Simulation summary

At the DFT-PBE level, InGa2Sb2As (I-4m2, No. 119) shows a volume of 29.9 Å³/atom. According to DFT-PBE, cassiterite (tin dioxide) (started as Imma) has a volume of 12.6 Å³/atom. Experiment gives it a volume of 11.92 Å³/atom (diffraction).